Zn2CdMgS4 (#121) by hybrid DFT (HSE06) => calculated minimum direct energy gap 3.21 eV, calculated SOC-corrected band gap 3.18 eV
HgAg2O2 (#96) by HSEsol => calculated minimum direct energy gap 1.43 eV, calculated SOC-corrected band gap 1.42 eV, D_calc 9.37 g/cm3, decomposition energy ΔE_d (compound minus competing phases) -6 meV per atom
scheelite-type BaMoO4 (I41/a) by r2SCANh => calculated minimum direct energy gap 5.44 eV, D_calc 4.93 g/cm3, decomposition energy ΔE_d (compound minus competing phases) -119 meV per atom [experimental value: optical gap = 4.5 eV (scheelite, powder, ball-milled 5 h at 500 rpm, crystallite size 24 nm, UV-Vis absorption), density = 5.01 g/cm³ (tetragonal, 298 K)]
ZrCuCsS3 (#63) by hybrid DFT (HSE06) => calculated minimum direct energy gap 1.50 eV [experimental value: band gap = 1.42 eV (diffuse reflectance)]
PdHo2RaO5 (#127) by hybrid DFT (HSE06) (remark: 4f levels left out) => calculated minimum direct energy gap 3.90 eV, calculated SOC-corrected band gap 3.74 eV
Bi7O5F11 (#5) by hybrid DFT (HSE06) => calculated minimum direct energy gap 5.31 eV, calculated SOC-corrected band gap 4.70 eV [experimental value: band gap = 4.05 eV (UV-vis diffuse reflectance)]
BeZnTe2 (#115) by HSE06+D3 => calculated minimum direct energy gap 2.71 eV, calculated SOC-corrected band gap 2.05 eV, D_calc 5.64 g/cm3, decomposition energy ΔE_d (compound minus competing phases) 25 meV per atom
CaB2C2 (#140) by hybrid DFT (HSE06) => calculated minimum direct energy gap 1.66 eV, D_calc 2.70 g/cm3, decomposition energy ΔE_d (compound minus competing phases) -61 meV per atom
AlSiCN (#31) by hybrid DFT (HSE06) => calculated minimum direct energy gap 4.78 eV, D_calc 3.25 g/cm3, decomposition energy ΔE_d (compound minus competing phases) 49 meV per atom
γ-Ca2GeO4 by r2SCANh => calculated minimum direct energy gap 5.35 eV, D_calc 3.58 g/cm3, decomposition energy ΔE_d (compound minus competing phases) -35 meV per atom [experimental value: density = 3.53 g/cm³ (γ, olivine type)]
SnZn2SiN4 (#31) by hybrid DFT (HSE06) => calculated minimum direct energy gap 2.56 eV, calculated SOC-corrected band gap 2.56 eV
InNbO4 (P2/c) by hybrid DFT (HSE06) => calculated minimum direct energy gap 5.02 eV, calculated SOC-corrected band gap 4.86 eV, D_calc 6.26 g/cm3, decomposition energy ΔE_d (compound minus competing phases) -43 meV per atom
Al6Cd4O13 (#217) by hybrid DFT (HSE06) => calculated minimum direct energy gap 4.01 eV, calculated SOC-corrected band gap 3.92 eV
SnFeLaSrO6 (#7) by r2SCAN+U => calculated minimum direct energy gap 2.80 eV, calculated SOC-corrected band gap 2.77 eV
SnHgCu2Se2S2 (#5) by hybrid DFT (HSE06) => calculated minimum direct energy gap 0.44 eV
BeCu2SiS4 (#121) by DFT (r2SCAN) => calculated minimum direct energy gap 2.00 eV